Simulation summary

TlLuO2 (R-3m) by r2SCAN meta-GGA => mean atomic volume 16.1 A^3/atom
yttrium palladium telluride Y₂PdTe₆ (C2/m, No. 12) by r²SCAN+rVV10 => mean atomic volume 32.3 A^3/atom
sodium barium oxide Na₂Ba₄O (C222, No. 21) by r²SCAN+rVV10 => mean atomic volume 49.7 A^3/atom
rubidium telluride Rb₄Te (R-3m, No. 166) by rev-vdW-DF2 => mean atomic volume 67.8 A^3/atom
sodium scandium titanium oxide NaScTi₂O₆ (Pc, No. 7) by r2SCAN meta-GGA => mean atomic volume 10.4 A^3/atom
half-Heusler CdCuSb by r2SCAN meta-GGA => mean atomic volume 20.9 A^3/atom
Na4Ca(CN2)3 (Im-3m) by r2SCAN meta-GGA => mean atomic volume 13.3 A^3/atom
BaThO3 (Imma) by r²SCAN+rVV10 => mean atomic volume 18.1 A^3/atom; vs experimental value: BaThO3 (Pm-3m): volume 17.98 Å³/atom (diffraction)
BaTe2 (I4/mcm) by r²SCAN+rVV10 => mean atomic volume 38.6 A^3/atom
sodium triborate (I-42d, No. 122) by r²SCAN+rVV10 => mean atomic volume 13.2 A^3/atom; vs experimental value: NaB3O5 (P21/c): volume 11.12 Å³/atom (diffraction)
calcium gallium silicide Ca₂GaSi₃ (R3m, No. 160) by r2SCAN meta-GGA => mean atomic volume 22.4 A^3/atom
Ca₂K₃O₆Sb (C2/m, No. 12) by r2SCAN meta-GGA => mean atomic volume 15.1 A^3/atom
ZrAs2 (Pnma) by r2SCAN meta-GGA => mean atomic volume 19.2 A^3/atom; vs experimental value: volume 18.87 Å³/atom (diffraction)
protactinium telluride PaTe (Pm-3m, No. 221) by r²SCAN+rVV10 => mean atomic volume 26.6 A^3/atom
intermetallic Ba₂Rh₃Ir (R-3m, No. 166) by r2SCAN meta-GGA => mean atomic volume 20.3 A^3/atom
Ra2LaTaO6 (I4/m) by r2SCAN meta-GGA => mean atomic volume 16.8 A^3/atom
NdInO3 (Pnma) by r2SCAN meta-GGA => mean atomic volume 13.7 A^3/atom
B₂HfO₆Zn (P312, No. 149), spin-restricted by r²SCAN+rVV10 => mean atomic volume 9.9 A^3/atom
bismuth gallium selenide BiGaSe₃ (Cm, No. 8) by r²SCAN+rVV10 => mean atomic volume 28.2 A^3/atom
Sn2PN3 (Cmc21) by r2SCAN meta-GGA => mean atomic volume 15.2 A^3/atom
Br₆Hg₃Te₂Zr (R-3m, No. 166), spin-restricted by r²SCAN+rVV10 => mean atomic volume 33.7 A^3/atom
samarium bismuth vanadium oxide SmBiV₂O₈ (I4₁32, No. 214) by r2SCAN meta-GGA => mean atomic volume 13.9 A^3/atom
AsITe (C2/m, No. 12) by r²SCAN+D4 => mean atomic volume 32.4 A^3/atom
intermetallic TiTa₂ (P-3m1, No. 164) by GGA-PBE => mean atomic volume 17.9 A^3/atom